In experiments on MgO5Ti2 (Cmcm), the band gap is 3.6 eV (298 K). We ran HISS on karrooite (MgO5Ti2) and found that its calculated widest DOS gap near the Fermi level E_F is 5.400 eV and its calculated ε(lowest unoccupied) − ε(highest occupied) is 5.400 eV.

When a F_O center (site 4 of 4) in Dion–Jacobson BiCsNb2O7 (substituted fraction x = 1/28) is calculated with DFT (PBEsol), the calculated widest DOS gap near the Fermi level E_F is 2.495 eV and the calculated ε(lowest unoccupied) − ε(highest occupied) is 0.000 eV.

As measured, O3W (P21/c) has a band gap of 2.62 eV. When gamma-O3W is calculated with DFT (PBEsol), the calculated widest DOS gap near the Fermi level E_F is 1.461 eV and the calculated ε(lowest unoccupied) − ε(highest occupied) is 1.461 eV.

In the lab, WMoS2Se2 (alloy, P63/mmc) shows an optical gap of 1.74 eV (nanostructure, UV-Vis absorbance). We ran GFN1-xTB (tight binding) on a neutral O interstitial in WMoS2Se2 (P-6m2) (36-atom cell) (remark: doubtful: the cells may differ in a second way, such as a distortion that only some of them made, so their differences needn't come from the stated change) and found that its calculated widest DOS gap near the Fermi level E_F is 0.284 eV and its calculated ε(lowest unoccupied) − ε(highest occupied) is 0.284 eV.